* In1 Lu1 O3 in P63cm: HSE06 lattice thermal conductivity (LTC) along the highest-LTC direction, HSE06-BTE, 300 K 9.62 W m-1 K-1
* olivine-type Mg2SiSe4: r²SCAN shear modulus of elasticity 27 GPa, elastic modulus (E) 68 GPa
* As2 Mn1 O2 Ra2 Zn2 in I4/mmm: r²SCAN (remark: the magnetic order is undecided) maximum local moment m_max 4.04 μB, magnetic polarization J 0.31 T, absolute spin polarisation at the Fermi level 47 %, energy by which FM order is favored over the best competing order -2 meV per magnetic atom
* Cd1 Li2 S4 Sn1 in Pmn21: Boltzmann equation in r2SCAN ratio of coherence conductivity κc to total lattice thermal conductivity κL at 300 K (BTE with the r2SCAN functional) 2.00 %, κL,max/κL,min at 300 K (r2SCAN, BTE) 2.35, worst-direction phonon thermal conductivity kph at 300 K (Boltzmann transport, r2SCAN) 3.32 W m-1 K-1, mean relative spectral width of the phonon modes at 300 K from Boltzmann transport theory at the r²SCAN level 1.30 %, directionally averaged lattice thermal conductivity κL at 300 K from the r2SCAN phonon BTE 5.61 W m-1 K-1
* B4 Mn2 W1 in Immm, (015) face: r²SCAN specific surface energy 2.13 J/m²
* O8 Se1 Te3 in P-1, wavelength: 532: HSE06 real part of the complex refractive index at 532 nm from HSE06 bands 2.20, HSE06 birefringence at 532 nm 0.077
* KCu4As2 in R-3m: r2SCAN+rVV10 volume 17.5 Å^3/atom
* BaC6 in P63/mmc: r²SCAN volume 12.2 Å^3/atom
* α-bismuth tetratitanate: HSE06 a-axis lattice thermal conductivity at 300 K (BTE, HSE06) 2.68 W m-1 K-1, phononic thermal conductivity κph parallel to the crystallographic b axis at 300 K from the BTE at the HSE06 level 3.24 W m-1 K-1, phonon thermal conductivity along c at 300 K from Boltzmann transport calculations with the HSE06 hybrid functional 2.42 W m-1 K-1, cutoff MFP giving half of the total lattice thermal conductivity at 300 K by the BTE with the HSE06 hybrid functional 7.1 nm, average lattice thermal conductivity without isotope scattering at 300 K from the Boltzmann transport equation using HSE06 2.79 W m-1 K-1, 4-phonon scattering normalised by total scattering for heat-transporting modes at 300 K (phonon Boltzmann equation, HSE06 hybrid DFT) 8.8 %
* MgSb2O6 in P42/mnm: r²SCAN computed lowest direct bandgap 2.11 eV; vs measured: optical gap 4.3 eV (powder, optical)
* rock-salt barium oxide in Fm-3m: HSE06 computed lowest direct bandgap 3.32 eV; vs measured: smallest direct gap 3.98 eV (NaCl type, single crystal, 2 K, direct gap at X point)
* Cd1 Cu2 Ge1 S2 Se2 in C2: perturbation theory (r2SCAN) ε∞ used in AMSET 9.7
* Fe1 Mg30 O32 V1 in P4/mmm: r2SCAN+U formation energy per atom -2.96 eV atom⁻¹
* Ni1 S6 V3 in P-1: r²SCAN shear modulus of elasticity 31 GPa, elastic modulus (E) 81 GPa
* Al2 Be1 N4 Si1 in I-42m: r2SCAN+rVV10 formation energy per atom -1.52 eV atom⁻¹
* B27 titanium monosilicide: r²SCAN current spin polarization (I_maj − I_min)/(I_maj + I_min) 0.00 %, ωp,min over all directions 2.43 eV, ωp (maximum over directions) 2.51 eV, resistivity scaling figure of merit ρ0 × λ 31.5 10⁻¹⁶ Ω m², minimum ρλ over the transport axes 29.9 10⁻¹⁶ Ω m², resistivity–mean free path product along the least favorable axis 32.4 10⁻¹⁶ Ω m²
* As2 Pt1 Sr2 in C2/m, (112) face: r²SCAN E_vac − EF 3.71 eV
* Mo1 Sc2 in P4/nmm: r²SCAN mean imaginary relative permittivity ε″ due to interband transitions in the 800–2500 nm range 45.4, mean absorption cross section per unit volume of a small sphere in water at wavelengths from 700 to 1350 nm 5.4 μm² per μm³, mean absorption cross section per unit volume of a small sphere in water at wavelengths from 400 to 700 nm 15.2 μm² per μm³
* C2 Si1 Zr4 in P63/mmc: r²SCAN net spin moment 0.00 μB/atom
* Na5 O5 U1 in C2/m: r²SCAN bulk elastic modulus 62 GPa
* Hg1 S1 Si8 in R3m: HSE06 computed lowest direct bandgap 1.95 eV
* Cu2 O2 Sr1 in I41/amd: r²SCAN density 5.61 g/cm³, energy above the convex hull of competing phases 28 meV per atom, E_coh 4.57 eV atom⁻¹; vs measured: density 5.51 g/cm³ (single crystal, direct density measurement)
* Bi2 Br1 Cl1 O2 in P4mm: DD-r2SCANH with spin-orbit coupling computed bandgap energy 3.39 eV
* As1 Cd1 P1 Si1 in Cc, carriers: holes: HSE06 non-SOC HSE06 hole mass mh along the lowest-mass direction 0.17 m_e, mh* (HSE06, no SOC, heaviest direction) 0.77 m_e, assured hole density-of-states effective mass (HSE06, without SOC) 0.37 m_e, non-SOC HSE06 hole complexity factor 1.2, assured HSE06 complexity factor for holes without spin-orbit coupling 1.2, smallest direct gap between the top valence band and the next lower band near the valence band maximum (HSE06, no spin-orbit coupling) 0.25 eV
* MgSn in P4/mmm: r²SCAN volume 23.5 Å^3/atom
* PbBi2Te4 in R-3m: r2SCAN+rVV10, Reuss's bound at 300 K Reuss bulk modulus KR at 300 K (r2SCAN) 26.8 GPa; vs measured: bulk modulus 41.5 GPa (powder, synchrotron X-ray diffraction in a diamond anvil cell)
* magnesium silicide in Fm-3m: r2SCAN+rVV10 bulk elastic modulus 59 GPa; vs measured: bulk modulus 57 GPa
* barium digermanate in Cmce: perturbation theory (r2SCAN) ε∞ used in AMSET 3.8
* KAg2AsO4 in I-42m: HSEsol volume 15.0 Å^3/atom; vs measured: volume 15.42 Å³/atom (293 K, diffraction)
* Hf2 Sn1 in P63/mmc, (11-20) face: r²SCAN specific surface energy 1.37 J/m²
* GaSI in Pca21: DD-RSH-CAM with spin-orbit coupling computed energy by which the lowest direct gap exceeds the band gap with the DD-RSH-CAM functional 0.00 eV
* N1 Si1 Y3 in Cmcm: r²SCAN bulk elastic modulus 96 GPa